DFT results

formula; symmetry; system; functional; result; expt.
SnHfO₄; No. 65; -; GGA-PBE; "G_H 92.43 GPa; E_Hill 236.7 GPa"; -
Al₃NPAs; No. 156; -; GGA-PBEsol; "G_H 39.01 GPa; E_Hill 102.8 GPa; elastic stiffness coefficient c11 137.0 GPa; elastic stiffness coefficient c12 69.64 GPa; elastic stiffness coefficient c13 56.91 GPa; elastic stiffness coefficient c33 214.2 GPa"; -
Zn₂InAlO₅; No. 194; -; SevenNet-l3i5 (machine-learned potential); "G_H 52.45 GPa; E_Hill 141.4 GPa; elastic stiffness coefficient c11 220.0 GPa; elastic stiffness coefficient c12 121.3 GPa; elastic stiffness coefficient c13 110.9 GPa; elastic stiffness coefficient c33 267.7 GPa"; -
RbO₄I; No. 216; -; AM05; "G_H 3.10 GPa; E_Hill 8.37 GPa; elastic stiffness coefficient c11 12.05 GPa; elastic stiffness coefficient c12 8.04 GPa; elastic stiffness coefficient c44 4.14 GPa"; -
NbSiC₂; No. 186; -; PET-OMat-S (machine-learned potential); "G_H 80.07 GPa; E_Hill 209.8 GPa; elastic stiffness coefficient c11 321.0 GPa; elastic stiffness coefficient c12 112.8 GPa; elastic stiffness coefficient c13 109.6 GPa; elastic stiffness coefficient c33 355.1 GPa"; -
Ga5PAs4; R3m; -; SevenNet-0+D3(BJ) (machine-learned potential); "G_H 26.95 GPa; E_Hill 71.32 GPa; ν (Hill average) 0.323; empirical Vickers hardness estimate 4.070 GPa; polycrystalline longitudinal sound velocity 4.515 km/s; polycrystalline shear wave velocity 2.308 km/s"; -
Pb₄C₃Ge; No. 115; -; PET-OMAD-S (machine-learned potential); "G_H 30.35 GPa; E_Hill 79.47 GPa; elastic stiffness coefficient c11 111.7 GPa; elastic stiffness coefficient c12 43.52 GPa; elastic stiffness coefficient c13 55.38 GPa; elastic stiffness coefficient c33 93.12 GPa"; -
Sr2HfSnO6; C2/m; -; SevenNet-0+D3(BJ) (machine-learned potential); "G_H 70.89 GPa; E_Hill 184.3 GPa; ν (Hill average) 0.300; polycrystalline longitudinal sound velocity 5.975 km/s; polycrystalline shear wave velocity 3.195 km/s; Debye temperature from elastic wave velocities 445.2 K"; -
ZnIn2SiO6; R-3; -; SevenNet-l3i5 (machine-learned potential); "G_H 64.39 GPa; E_Hill 167.8 GPa; elastic stiffness coefficient c11 281.1 GPa; elastic stiffness coefficient c12 137.4 GPa; elastic stiffness coefficient c13 58.33 GPa; elastic stiffness coefficient c33 233.5 GPa"; -
Mg₃PdNi₈; No. 115; -; EAM (force field); "G_H 47.26 GPa; E_Hill 126.8 GPa; elastic stiffness coefficient c11 199.0 GPa; elastic stiffness coefficient c12 91.93 GPa; elastic stiffness coefficient c13 107.6 GPa; elastic stiffness coefficient c33 186.8 GPa"; -
BiSbSe3; R3m; -; PBE+D3(BJ); "G_H 25.50 GPa; E_Hill 63.24 GPa; elastic stiffness coefficient c11 89.98 GPa; elastic stiffness coefficient c12 24.60 GPa; elastic stiffness coefficient c13 25.70 GPa; elastic stiffness coefficient c33 48.37 GPa"; -
HfNb3Si3Ge; Pm; -; MACE-MPA-0 (machine-learned potential); "G_H 86.56 GPa; E_Hill 224.2 GPa; ν (Hill average) 0.295; polycrystalline longitudinal sound velocity 6.128 km/s; polycrystalline shear wave velocity 3.303 km/s; Debye temperature from elastic wave velocities 435.0 K"; -
Cd₄SSeTe₂; No. 6; -; MACE-MPA-0 (machine-learned potential); "G_H 13.67 GPa; E_Hill 36.64 GPa; ν (Hill average) 0.341; polycrystalline longitudinal sound velocity 3.274 km/s; polycrystalline shear wave velocity 1.610 km/s; Debye temperature from elastic wave velocities 169.3 K"; -
SiC; R-3m; -; r²SCAN; "G_H 177.1 GPa; E_Hill 412.2 GPa; elastic stiffness coefficient c11 497.5 GPa; elastic stiffness coefficient c12 77.53 GPa; elastic stiffness coefficient c13 42.12 GPa"; "SiC (hexagonal (α), P63mc): shear modulus 168.3 GPa (293 K); SiC (phase not stated, 4-layer polytype): Young's modulus 428 GPa (ceramic, 298 K, densified with 1.65 wt% Al at 2200 C, mixed 4H/6H/15R polytypes)"
CrW₃C₂N₂; No. 42; -; SevenNet-0 (machine-learned potential); "G_H 78.22 GPa; E_Hill 216.7 GPa; ν (Hill average) 0.385; polycrystalline longitudinal sound velocity 5.572 km/s; polycrystalline shear wave velocity 2.409 km/s; Debye temperature from elastic wave velocities 374.9 K"; -
tetragonal LaC₂; -; -; PET-OMat-S (machine-learned potential); "G_H 30.37 GPa; E_Hill 81.89 GPa; elastic stiffness coefficient c11 126.5 GPa; elastic stiffness coefficient c12 71.74 GPa; elastic stiffness coefficient c13 26.83 GPa; elastic stiffness coefficient c33 344.2 GPa"; -
GaSb; No. 186; on the lattice of InSb; MACE-MPA-0 (machine-learned potential); "G_H 19.35 GPa; E_Hill 39.24 GPa; elastic stiffness coefficient c11 39.60 GPa; elastic stiffness coefficient c12 2.72 GPa; elastic stiffness coefficient c13 -2.04 GPa; elastic stiffness coefficient c33 44.58 GPa"; "unstrained GaSb (F-43m): shear modulus 34.2 GPa (isotropic average of measured elastic constants); unstrained GaSb (zincblende, F-43m): Young's modulus 88 GPa (isotropic polycrystal average)"
Cs3Cl2I; P-6m2; -; MACE-MPA-0 (machine-learned potential); "G_H 4.96 GPa; E_Hill 13.12 GPa; elastic stiffness coefficient c11 17.82 GPa; elastic stiffness coefficient c12 9.06 GPa; elastic stiffness coefficient c13 8.03 GPa; elastic stiffness coefficient c33 26.75 GPa"; -
KMnH3; Pm-3m; -; GGA-PBEsol; "G_H 39.04 GPa; E_Hill 93.03 GPa; elastic stiffness coefficient c11 91.96 GPa; elastic stiffness coefficient c12 29.36 GPa; elastic stiffness coefficient c44 45.26 GPa; maximum local spin moment 3.713 Bohr magnetons"; -
CaF2; Fm-3m; -; PET-MAD-S 1.6+D3(BJ) (machine-learned potential); "G_H 31.10 GPa; E_Hill 83.44 GPa; elastic stiffness coefficient c11 148.4 GPa; elastic stiffness coefficient c12 57.39 GPa; elastic stiffness coefficient c44 24.00 GPa"; shear modulus 41.8 GPa (fluorite), Young's modulus 111 GPa (polycrystal, conventional grain size), C11 163.57 GPa (single crystal), C12 47 GPa (single crystal, 298 K), C44 34.7 GPa (fluorite, single crystal, 293 K, ultrasonic)
RbScPBr; No. 160; -; MACE-MPA-0 (machine-learned potential); "G_H 16.37 GPa; E_Hill 42.87 GPa; elastic stiffness coefficient c11 58.73 GPa; elastic stiffness coefficient c12 27.21 GPa; elastic stiffness coefficient c13 25.57 GPa; elastic stiffness coefficient c33 62.92 GPa"; -
rutile NiF₂; No. 136; -; GGA-PBEsol; "G_H 42.21 GPa; E_Hill 113.9 GPa; maximum local spin moment 1.562 Bohr magnetons; ν (Hill average) 0.349; polycrystalline longitudinal sound velocity 6.079 km/s"; shear modulus 45.9 GPa, ordered moment 2 μB (tetragonal, for Ni, 23 K), Poisson's ratio 0.331 (rutile, 300 K, Hill average from single-crystal elastic constants, ultrasonic pulse), longitudinal speed of sound 6.147 km/s (rutile, 300 K, isotropic Hill average from single-crystal elastic constants, ultrasonic pulse)
Sn₂Pb₄Se₃Te₃; No. 8; -; MACE-MPA-0 (machine-learned potential); "G_H 16.27 GPa; E_Hill 41.18 GPa"; -
Sn₂GePb; No. 6; -; PET-OMAD-S (machine-learned potential); "G_H 15.72 GPa; E_Hill 41.69 GPa; ν (Hill average) 0.326; polycrystalline longitudinal sound velocity 3.064 km/s; polycrystalline shear wave velocity 1.558 km/s; Debye temperature from elastic wave velocities 161.8 K"; -